Calculated properties

hexagonal ordered Hf0.5Zr0.5 in P-6m2, #187, +1% biaxial strain in the (0001) plane; PET-MAD-S 1.6 (machine-learned potential) (remark: without LO-TO splitting); highest-frequency Γ mode without LO–TO splitting: 135 cm⁻¹
hexagonal ZrSiC2 in P63mc, #186, -2.25% uniaxial strain along [0001]; r²SCAN+D3(BJ); lowest optical phonon frequency at Γ (imaginary shown as negative): 24.23 cm⁻¹
D022 tantalum trialuminide; DFT (PBEsol); volume per atom: 15.6 Å³ per atom [observed: volume 15.75 Å³/atom (293 K, diffraction)]
monoclinic In4Al2As5Sb in Cm, #8, +1% biaxial strain in the (100) plane; PET-OMAD-S (machine-learned potential); volume per atom: 27.7 Å³ per atom
hexagonal TaWN2 in P-6, #174, on the lattice of TaTiN2; LAK; density of states within about 0.4 eV of the Fermi energy: 0.423 states/eV per atom
hexagonal MnTe (manganese telluride) in P63/mmc, #194; DFT (PBEsol); average band velocity magnitude at E_F: 3.270 10⁵ m/s; highest spin moment of any atom: 3.746 Bohr magnetons [observed: ordered moment 5 μB (NiAs type, for Mn)]
Ti3MoSi4 in Pm; DFT (r2SCAN) (remark: doubtful: it includes the strain energy of another functional's geometry); E_form: -0.66 eV atom⁻¹
tetragonal TaSF2 in P4/mmm, #123, +2% biaxial strain in the (001) plane, other dimensions held; DFT (PBEsol); computed band gap: 0.00 eV
TaMoTe4, nanosheet; DFT (PBEsol); work function φ: 5.00 eV
monoclinic TaNbW2C4 in P2/m, #10; PET-OMat-S (machine-learned potential); lowest optical phonon frequency at Γ (imaginary shown as negative): -144.7 cm⁻¹
tetragonal Ba2SnZrO6 in P4/mmm, #123; MACE-MPA-0 (machine-learned potential); bulk modulus: 138 GPa
orthorhombic CoPd in Imma, #74; DFT (PBE); volume per atom: 13.3 Å³ per atom
hexagonal indium nitride, +0.75% uniaxial strain along [1-100]; PET-OMat-S (machine-learned potential); lowest optical phonon frequency at Γ (imaginary shown as negative): 87.47 cm⁻¹
Li5Fe2Mn5O12 in C2; PBE+U; volume per atom: 9.7 Å³ per atom
rhombohedral SnGeSeTe in R3m, #160, +1% uniaxial strain along [0001]; DFT (PBE); volume per atom: 28.5 Å³ per atom
monoclinic Cu2P2S7 in C2/m, #12; DFT (PBEsol); mean distance between the S site and its first-shell neighbors: 2.083 Å